r²SCAN+D3(BJ) gives InGaS3 in R3m a conduction-band effective mass of 0.27 m₀.
DFT (PBEsol) gives Ba2AsBr in R-3m (remark: doubtful) an average high-frequency dielectric constant of 6.373 and a directionally averaged long-wavelength refractive index of 2.524.
rev-vdW-DF2 predicts that trigonal HfNbSe₂Te₂ in P3m1 (remark: doubtful: it includes the strain energy of another functional's geometry) has an E_f of -0.83 eV/atom.
AM05 predicts that cubic BiO₆Sr₂Ta in Fm-3m has an E_f of -2.49 eV/atom.
r2SCAN meta-GGA gives Sr4GeSeCl2 in P2/m a median of the optical transition energies of 2.761 eV.
DFT (PBEsol) gives tetragonal ordered LaAs₀.₈Sb₀.₂ in I4/mmm (biaxially strained by -0.75% in the (001) plane) a D(E) averaged from about 0.2 eV below to about 0.2 eV above E_F of 0.107 states/eV per atom, a strain energy of 1.967 meV/atom and a half-trace of the in-plane stress tensor (compression negative) of -1.397 GPa.
MACE-MPA-0 (machine-learned potential) gives monoclinic AsS₃Sc₃ in Cm a softest optical mode frequency at q = 0 (negative if unstable) of 68.81 cm⁻¹.
AK13 gives BeMg3S4 in P-43m (remark: doubtful) a harmonic mean of the directional hole effective masses of 1.088 m₀.
PBEsol+DMFT predicts that trigonal AuCo₂Cu₂In in P3m1 (external pressure of 16 GPa) has a largest screened d-shell local moment in the paramagnetic phase of 0.538 μ_B, a max. d-shell μ_inst of 1.455 μ_B and a quasiparticle mass renormalisation of 1.941.
TASK gives C6H18Cr2N12 in R-3 (at 4 GPa) (remark: doubtful) a conduction-band effective mass of 4.06 m₀.
PET-OMat-S (machine-learned potential) predicts that orthorhombic PtSnTe₄ in Imma has a Hill-averaged shear modulus G_H of 14.26 GPa, an isotropic Young's modulus in the Voigt–Reuss–Hill (VRH) scheme of 36.25 GPa, a Poisson's ratio (Hill) of 0.271, a polycrystalline longitudinal sound velocity of 2.540 km/s, a transverse acoustic velocity v_T in polycrystalline form of 1.424 km/s and a θ_D^el of 148.0 K.
PET-MAD-S 1.6 (machine-learned potential) gives Nb2MoIr in P4/mmm a volume per atom of 16.5 Å³/atom.
DFT (PBEsol) gives monoclinic Pd₂Si₄TiZr in Pm (+1.5% biaxial (001) strain at constant perpendicular cell length) a calculated energy band gap of 0.00 eV.
HSE06 hybrid DFT predicts that cubic N₂TlV in Fd-3m has a volume per atom of 17.1 Å³/atom.
HSE06+D3 predicts that rhombohedral Br₃Si in R-3 has a mass per unit volume of 3.030 g/cm³, a mean NN distance of 2.198 angstrom and a mean radius of the first coordination shell around the bromine site of 2.198 angstrom.
r²SCAN+D3(BJ) predicts that triclinic C₁₄H₁₆Cl₂N₂O₆ in P-1 has a lattice parameter a of 4.941 angstrom, a unit cell dimension c of 11.75 angstrom, a mass per unit volume of 1.673 g/cm³, a mean NN distance of 1.161 angstrom, a minimum first-shell coordination distance d_min of H of 1.019 angstrom and a longest H–X distance (X = first-shell neighbor) of 1.093 angstrom. When it is measured, a = 4.966, b = 7.477, c = 11.845 Å (single crystal, 180 K, single-crystal X-ray diffraction, on the paper's own axes).
mTASK predicts that hexagonal LuNaTe₂ in P6₃/mmc has a calculated energy band gap of 2.51 eV.
SevenNet-l3i5 (machine-learned potential) predicts that Rh5Pt4 in I4/mmm (+0.75% uniaxial strain along [110]) has a volume per atom of 14.9 Å³/atom.
r2SCAN meta-GGA predicts that tetragonal Al₃Co₃Ta₂ in P4mm has a volume per atom of 13.6 Å³/atom.
HSE06 hybrid DFT gives CaMgAl4 in F-43m a D(E) averaged from about 0.2 eV below to about 0.2 eV above E_F of 0.423 states/eV per atom.
TASK gives tetragonal AsPdRh in P4/nmm (ε_[100] = +1.6%, uniaxial) a calculated energy band gap of 0.00 eV.
MACE-MPA-0 (machine-learned potential) gives WMnFeGa in F-43m a volume per atom of 13.1 Å³/atom.
DFT (PBEsol) gives Ca3ZnO in Pm-3m (+1% biaxial strain in the (110) plane) a volume per atom of 21.9 Å³/atom.
DFT (PBEsol) predicts that monoclinic AlAsGaSb in P2/m (remark: without LO-TO splitting) has a top zone-centre optical mode of 364 cm⁻¹.